CaCuGe2O6 (P21/c): theory against experiment

Volume: calculated: r²SCAN 11.74 Å³/atom; r²SCAN+U 11.75 Å³/atom | expt.: 11.74 Å³/atom (250 K, diffraction)